formula & space group & system & theory & remark & result & experimental value \\
\hline
KNa2VSe4 & I-42m & (100) surface, 7.5 Å film & BEEF-vdW & doubtful: it includes the strain energy of another functional's geometry & surface energy γ 0.21 J m-2 & - \\
TlInBr3 & R3 & Hg substituting for In (site 2 of 2), 1 in 6 & PBEsol & doubtful: the moment doesn't fit the electron count, so bands are partly filled on this k-mesh & net spin magnetisation per cell 0.555 Bohr magnetons; maximum local spin moment 0.092 Bohr magnetons & - \\
beta-B$_{3}$Si & - & bismuth replacing silicon (Bi$_{Si}$) (site 1 of 2), 1 in 16 & r2SCAN & - & substitutional energy 2.86 eV & - \\
SiBiTe3 & R-3 & sheet, 2 layers & sX-LDA & - & calculated lowest direct band-gap energy E$_{dir}$ 1.543 eV & bulk SiBiTe3 (R-3): band gap = 0.25 eV (infrared absorption edge) \\
BaAg$_{2}$SiSe$_{2}$Te$_{2}$ & C2 & chlorine replacing selenium (Cl$_{Se}$), 1 in 8 & r2SCAN & - & a 10.11 Å; b-axis lattice constant 8.502 Å; lattice constant c 7.375 Å; average distance from the dopant site to its nearest neighbor 2.212 Å; relative change in mean atomic volume -0.208 % & - \\
K$_{2}$Ti$_{2}$O$_{5}$ & C2/m & - & r2SCAN+D3(BJ)-ATM & - & calculated energy gap 3.92 eV & - \\
Th$_{3}$Pt$_{4}$ & R-3 & - & HSE06 & - & mean density of states in a window of roughly ±0.4 eV centred on E$_{F}$ 0.482 states/eV per atom & - \\
FrAlPo$_{2}$ & C2/c & (100) facet, 11.2 Å film & r2SCAN & - & VBM depth below vacuum 4.33 eV & - \\
B5N4P & I-4m2 & C substituting for N (site 2 of 2), 12.5% C & GFN1-xTB (tight binding) & - & calculated largest energy gap near the Fermi level 1.498 eV; calculated ε(lowest unoccupied) − ε(highest occupied) 0.000 eV & - \\
La$_{2}$Ni$_{2}$Ga & C2/c & - & BEEF-vdW & - & mean density of states in a window of roughly ±0.4 eV centred on E$_{F}$ 0.774 states/eV per atom & - \\
CoNi2Sn4 & C2/m & - & SevenNet-0 (machine-learned potential) & - & arithmetic mean of the Voigt and Reuss shear moduli 24.33 GPa; VRH-averaged elastic modulus E 67.82 GPa; ν$_{H}$ 0.394; polycrystalline P-wave velocity 4.048 km/s; S-wave velocity of the polycrystalline material 1.693 km/s; θ$_{D}$ from elastic constants 216.8 K & - \\
MgPb$_{2}$SnSe$_{4}$ & P-1 & neutral selenium vacancy (V$_{Se}$) (next to 1 Mg, 3 Pb and 2 Sn), 32-atom cell, from the pure elements & r2SCAN & - & defect formation enthalpy ΔH$_{f}$ 2.52 eV & - \\
Ag$_{2}$ZnI$_{4}$ & Pmn2$_{1}$ & mercury replacing zinc (Hg$_{Zn}$), 1 in 4 & HSE12 & - & calculated largest energy gap near the Fermi level 3.215 eV; calculated ε(lowest unoccupied) − ε(highest occupied) 3.215 eV & - \\
SiP$_{2}$ & - & freestanding sheet & HSE06 & - & VBM depth below vacuum 6.28 eV & - \\
Al$_{2}$S$_{2}$Se & C2/m & freestanding sheet, 2 layers & r2SCAN+D4 & - & CBM depth below vacuum 3.49 eV & - \\
NbWCo$_{3}$Ni$_{3}$ & Amm2 & - & r2SCAN & - & volume per atom 11.6 Å³/atom & - \\
Bi2Te3-type In2Te3 & R-3m & Sb substituting for Te (6-fold site), 1 in 21 & LDA & doubtful: it includes the strain energy of another functional's geometry & substitutional energy 0.68 eV & - \\
Sr$_{2}$NiF$_{6}$ & P-3m1 & - & PBEsol & - & calculated energy gap 1.65 eV & - \\
Cr$_{2}$Co & I4/mmm & neutral chromium vacancy (V$_{Cr}$), 27-atom cell, Co-rich & PBEsol & - & defect formation enthalpy ΔH$_{f}$ 2.79 eV & - \\
BaAu$_{2}$GeTe$_{4}$ & I222 & (010) facet, 7.9 Å film & PBEsol & - & CBM depth below vacuum 4.32 eV & - \\
Ti2Nb3N5 & C2/m & (010) surface, 8.6 Å film & HSE06 & - & vacuum work function 2.64 eV & - \\
LaNbSi$_{3}$ & P6$_{3}$/mmc & (11-20) facet, 9.3 Å film & HSE06 & - & mean density of states in a window of roughly ±0.2 eV centred on E$_{F}$ 0.615 states/eV per atom & - \\
CoCuAl$_{6}$ & Pmmm & neutral copper antisite on the cobalt site (Cu$_{Co}$), 32-atom cell & PBEsol & - & mean density of states in a window of roughly ±0.4 eV centred on E$_{F}$ 0.436 states/eV per atom & - \\
Cs$_{2}$FeH$_{4}$ & I4/mmm & - & LDA & doubtful: it includes the strain energy of another functional's geometry & formation enthalpy -0.02 eV atom⁻¹ & - \\
NiCu$_{4}$Al$_{2}$ & R3m & (11-20) facet, 5.3 Å film & r2SCAN & - & mean density of states in a window of roughly ±0.2 eV centred on E$_{F}$ 0.473 states/eV per atom & - \\
ZnInN & P4/nmm & - & GAM & - & calculated energy gap 0.00 eV & - \\
La8P3NTe4 & R-3m & - & vdW-DF2 & - & mean density of states in a window of roughly ±0.4 eV centred on E$_{F}$ 0.449 states/eV per atom & - \\
tetragonal scheelite BiVO$_{4}$ & - & - & AM05 & - & calculated largest energy gap near the Fermi level 2.169 eV; calculated ε(lowest unoccupied) − ε(highest occupied) 2.169 eV & - \\
BaAlGe & P6$_{3}$/mmc & lanthanum replacing barium (La$_{Ba}$) (site 1 of 2), 1 in 16 & WC & - & mean density of states in a window of roughly ±0.4 eV centred on E$_{F}$ 0.495 states/eV per atom & - \\
LaZnAl & P4/nmm & In substituting for Al, 1 in 8 & HSE06 & - & substitutional energy 0.06 eV & - \\
VMoAs$_{4}$ & Cm & - & PET-OMat-S (machine-learned potential) & - & compression modulus 118 GPa & - \\
Pt2AgS3 & P-3m1 & neutral Pt-on-Ag antisite, 36-atom cell & HSE06 & - & calculated ε(lowest unoccupied) − ε(highest occupied) 0.000 eV; net spin magnetisation per cell 1 Bohr magnetons; maximum local spin moment 0.523 Bohr magnetons & - \\